CoCuAuNi2 (P4mm, no. 99), (001) in-plane biaxial strain of +0.8% by PBEsol -> average volume per atom 12.0 Å3/atom
LaScPd2InGa (P2_1/m, no. 11) by PBEsol -> formation energy -0.79 eV atom⁻¹
In2Sn (Fm-3m, no. 225), lattice parameters set to In2Ge values by r²SCAN -> lowest zone-centre optic mode frequency (negative when imaginary) 111.5 cm-1
Ti2AlC MAX phase, ε_[1-100] = -1%, uniaxial by PBEsol -> average volume per atom 13.5 Å3/atom
tetragonal rutile tin(IV) oxide, ε_[110] = -0.8%, uniaxial by PBEsol -> calculated band gap 1.05 eV; vs experiment: unstrained SnO2 (P42/mnm): band gap 3.54 eV
CsNa2VSe4 (I-42m, no. 121) by r²SCAN -> bulk modulus 20 GPa
Na2NiO2 (Immm), -1.5% biaxial strain in the (100) plane by r²SCAN -> direction-averaged in-plane stress σip (positive for tension) -3.018 GPa
barium platinate (P6_3/mmc, no. 194), lattice parameters set to BaNiO3 values by HSE06 -> conduction-band effective mass 0.91 m_e
Fe2As2N3Br3 (P1, no. 1) by GW (G₀W₀@r²SCAN) -> calculated lowest direct bandgap 1.292 eV
BaPt2Si (Pmmn, no. 59) by PBEsol -> calculated band gap 0.00 eV
LaYIn2O6 (P4/mmm, no. 123) by evGW0@r²SCAN -> calculated lowest direct bandgap 4.409 eV
V6RuCo (Pm-3, no. 200), ε_[001] = +1%, uniaxial by r²SCAN -> average volume per atom 13.0 Å3/atom
ordered Mg0.5Cd0.5S0.25Se0.5Te0.25 (Amm2, no. 38) by PET-OMat-S (machine-learned potential) -> bulk modulus 43 GPa
ordered Mg0.5Cd0.5Hg2P2 (C2/m, no. 12) by vdW-DF-cx (remark: doubtful: it includes the strain energy of another functional's geometry) -> formation energy 0.06 eV atom⁻¹
hcp Al (P63/mmc), -0.8% uniaxial strain along [0001] by r²SCAN+D3(BJ) -> calculated band gap 0.00 eV; vs experiment: unstrained Al (phase not stated): band gap 0 eV (a metal, no gap)
Rh4Sb4SeS3 (R3), +3% biaxial strain in the (0001) plane, other dimensions held by SCAN+rVV10 -> mh* (harmonic average over directions) 0.388 m_e
CaCoNiPb2 (P4_2/mmc, no. 131) by v2-sregTM -> D(E) averaged from about 0.2 eV below to about 0.2 eV above EF 0.571 states/eV per atom, spin polarization near the Fermi level 4.45 %, largest local magnetic moment (spin contribution) 1.280 Bohr magnetons
NaHg (Pmma, no. 51), at 4 GPa, starting from the Cmcm structure by LAK -> D(E) averaged from about 0.4 eV below to about 0.4 eV above EF 0.364 states/eV per atom
RuCu2Pt2Pd4 (Imm2) by PBEsol -> D(E) averaged from about 0.2 eV below to about 0.2 eV above EF 1.125 states/eV per atom, spin polarization near the Fermi level -0.38 %, largest local magnetic moment (spin contribution) 1.365 Bohr magnetons
Nb3HfSi2Sn2 (P-6m2) by HSEsol -> D(E) averaged from about 0.4 eV below to about 0.4 eV above EF 0.389 states/eV per atom
MnZrO3 (R3c, no. 161) by MS2 (remark: doubtful: it includes the strain energy of another functional's geometry) -> formation energy -2.80 eV atom⁻¹
Hf3Zr2VN6 (P3m1, no. 156), (0001)-plane biaxial strain: +2%, cell clamped out of plane by r²SCAN -> D(E) averaged from about 0.4 eV below to about 0.4 eV above EF 0.434 states/eV per atom, E(ε) − E(0) 18.11 meV atom⁻¹, direction-averaged in-plane stress σip (positive for tension) 12.11 GPa
monoclinic Ba2BiTaO6 by SevenNet-0 (machine-learned potential) -> average volume per atom 16.2 Å3/atom
HfSi3C4 (Amm2, no. 38), ordered Amm2 structure by AK13 -> onset energy of strong light absorption (abs. coeff. 10/μm) 3.253 eV, spectral reflectance at 589 nm 25.88 %, RI at 589 nm 3.071, absorption index k at 589 nm 0.000, RI at 193 nm 2.820, absorption index k at 193 nm 1.905
NpAsS (P4/nmm, no. 129), (001) in-plane biaxial strain of +0.5% by HSE06 (remark: doubtful: the k-mesh, or the interpolation on it, may be too coarse) -> net magnetization 1.25 μB per atom
BeO (P42/mnm), +1% biaxial strain in the (001) plane, other dimensions held by Tersoff (force field) -> lowest zone-centre optic mode frequency (negative when imaginary) 218.5 cm-1
Na2ReF6 (P-3m1, no. 164) by LDA (remark: doubtful: it includes the strain energy of another functional's geometry) -> formation energy -2.47 eV atom⁻¹
Zn2Ga2N2SO (Pm, no. 6) by HSE06 -> calculated band gap 1.51 eV
LuCo2As2 (I4/mmm, no. 139) by PBEsol -> formation energy -0.69 eV atom⁻¹
rocksalt zinc monoxide (Fm-3m, no. 225) by LDA -> bulk modulus 219 GPa; vs experiment: bulk modulus 194 GPa (powder, 300 K, high-pressure X-ray diffraction)
C6H12N2S4 (P-1, no. 2) by rVV10 (remark: doubtful) -> mh* (harmonic average over directions) 1.885 m_e
NaSr2Ca2B3N6 (Fmmm) by HSE06 -> average volume per atom 14.3 Å3/atom